Computed values

Q: What does r2SCAN0 give for corundum-type Mg4Nb2O9 (remark: of the electrons alone, at long wavelengths)?
A: The refractive index is 1.87 and the birefringence is 0.0187.

Q: What does revPBE give for B3 beryllium telluride (remark: of the electrons alone, at long wavelengths)?
A: The refractive index is 2.71 and the birefringence is 0.000.
Experimentally, it has a refractive index of 2.65 (at 589 nm).

Task: estimate the DFT (LDA) result for SmNbO4 (C2/c) (remark: of the electrons alone, at long wavelengths).
Answer: refractive index 2.23 and birefringence 0.134

Q: What does HSEsol give for rock-salt NaF (Fm-3m) (remark: of the electrons alone, at long wavelengths)?
A: The refractive index is 1.34 and the birefringence is 0.000.
As measured, it has a refractive index of 1.326 (single crystal, visible).

Task: estimate the revPBE+D3 result for LiBa4Ta3O12 (P63mc) (remark: of the electrons alone, at long wavelengths).
Answer: refractive index 2.16 and birefringence 0.0678

Q: What does r2SCAN with independent particles and HSE06's gap, at long wavelengths give for rutile zinc fluoride (P4_2/mnm, No. 136) (structure from r2SCAN relaxation)?
A: The refractive index is 1.50 and the birefringence is 0.0240.
In experiments on it, the refractive index is 1.497 (rutile, single crystal).

Task: estimate the B3LYP result for diopside (CaMgSi2O6) (C2/c) (remark: of the electrons alone, at long wavelengths).
Answer: refractive index 1.66 and birefringence 0.0338
In experiments on it, the refractive index is 1.67 (diopside, at 589 nm, single value) and the size of the birefringence is 0.031 (diopside, at 589 nm).

Q: What does r2SCANh give for Si (silicon) (remark: of the electrons alone, at long wavelengths)?
A: The refractive index is 3.33 and the birefringence is 0.000.
Experiment gives it a refractive index of 3.42 (infrared).

Task: estimate the DFT-PBEsol result for double perovskite lanthanum magnesium titanate (remark: of the electrons alone, at long wavelengths).
Answer: refractive index 2.29 and birefringence 0.0343

Q: What does DFT-r2SCAN give for NdScO3 (Pnma) (on the r2SCAN+D4 structure) (remark: of the electrons alone, at long wavelengths)?
A: The refractive index is 2.13 and the birefringence is 0.0552.
When NdScO3 (Pnma) is measured, the refractive index is 2.15 (film, ellipsometry at 400 nm).

Q: What does HSEsol give for orthorhombic holmium orthoferrite (remark: of the electrons alone, at long wavelengths)?
A: The refractive index is 2.25 and the birefringence is 0.0546.
Experiment gives it a size of the birefringence of 0.042 (orthorhombic perovskite, at 633 nm).

Q: What does DFT-PBEsol give for rock-salt rubidium fluoride (Fm-3m, No. 225) (remark: of the electrons alone, at long wavelengths)?
A: The refractive index is 1.46 and the birefringence is 0.000.
As measured, RbF (Fm-3m) has a refractive index of 1.389 (extrapolated to infinite wavelength).